Computed values

## V$_{4}$Si$_{4}$O$_{13}$ (P-1, No. 2)
r2SCAN+U results
average volume per atom: 11.2 A^3/atom

## TaCaNa$_{2}$As$_{3}$ (Pnma, No. 62)
r2SCAN meta-GGA results
computed E$_{g}$: 0.75 eV

## half-Heusler RuTaSb
HSE06 hybrid DFT results
average volume per atom: 19.2 A^3/atom

## Sr3YAlNb4SiO14 (P21)
SCAN results
total magnetic moment per atom: 0.00 μ_B/atom

## Pt$_{2}$AgSeS$_{2}$ (C2/m, No. 12)
r2SCAN+rVV10 results
crystal density: 9.35 g/cm^3
energy relative to competing phases: 12 meV atom⁻¹
energy of cohesion: 4.43 eV/atom

## AuCuTi$_{2}$Si$_{2}$ (Pmc2$_{1}$, No. 26), (102) slab
BEEF-vdW, on RPBE's structures results
BEEF-vdW hydrogen adsorption energy E$_{ads}$: -0.06 eV

## Mg$_{2}$PbO$_{4}$ (P4$_{1}$22, No. 91)
HSE06 hybrid DFT results
computed min. direct gap: 2.92 eV
computed E$_{g}$ (with SOC): 2.92 eV

## paralstonite BaC₂CaO₆
an estimate of Ce³⁺'s light (PBEsol ΔSCF and a learned potential's force constants) results
estimated Stokes shift of the Ce³⁺ emission: 0.35 eV
predicted full width at half maximum of each of the two Ce³⁺ emission sub-bands at 300 K: 243 meV

## double perovskite CrMn$_{2}$SbO$_{6}$, (101) slab
r2SCAN+U results
E$_{vac}$ − E$_{VBM}$: 5.51 eV

## ZnV$_{2}$TiC$_{2}$ (P6$_{3}$/mmc, No. 194)
r2SCAN meta-GGA results
heat of formation: -0.61 eV/atom

## TlCaPb2SnV3O12 (P-1), (011) surface
r2SCAN meta-GGA results
specific surface energy: 0.32 J m-2

## AgTlI$_{2}$ (I4/mcm, No. 140)
r2SCAN meta-GGA results
crystal density: 6.83 g/cm^3
energy relative to competing phases: 3 meV atom⁻¹
energy of cohesion: 2.40 eV/atom

## AcC$_{9}$ (P-3m1, No. 164), (0001) slab
r2SCAN+D4 results
specific surface energy: 0.22 J m-2

## Zn2GaPN4 (Pm)
r2SCAN meta-GGA results
rigidity modulus: 107 GPa
Young's modulus of elasticity: 272 GPa

## B4 Bi1 O12 Sc2 Y1 (P-1, #2)
derived from HSE06, and from the study of self-trapping (r2SCAN, with the carrier's self-interaction removed), with any spin-orbit correction results
computed band gap (including any spin-orbit correction) minus the self-trapped electron level depth: 1.94 eV

## Os$_{3}$Nd$_{2}$CaSi$_{9}$ (I4mm, No. 107), (100) slab
r2SCAN meta-GGA results
work function φ: 4.15 eV